Computed values

Crystal, Space group, Case, Method, Remark, Computed VBM–CBM gap [eV], observed
α-CoI2, -, -, r2SCANh, -, 2.30, -
wurtzite-stannite Cu2CdGeS4, -, -, r2SCANh, -, 1.55, "band gap 2.04 eV (powder, external quantum efficiency edge)"
SrSn2Se4, Fdd2, -, MS2, it relaxed far from the starting structure, 1.46, -
Rb4Ge(P2S6)2, C2/c, -, B3LYP, -, 3.60, Rb4Ge(P2S6)2 (monoclinic): band gap 3.0 eV
Nb3Se5Cl7, P21/m, on the r2SCAN+rVV10 structure, mBJ, -, 1.48, "band gap 1.49 eV (monoclinic, 300 K)"
TiS3, P21/m, structure from r2SCAN with the rVV10 vdW correction, HSE06 with spin-orbit coupling, -, 1.08, band gap 1.0 eV
CoP3, Im-3, -, MS2, -, 0.00, "band gap 0.43 eV (skutterudite, 298 K)"
Cu3N, Pm-3m, on the r2SCAN structure, r2SCAN0, -, 1.63, "optical gap 1.92 eV (anti-ReO3, UV-vis absorption)"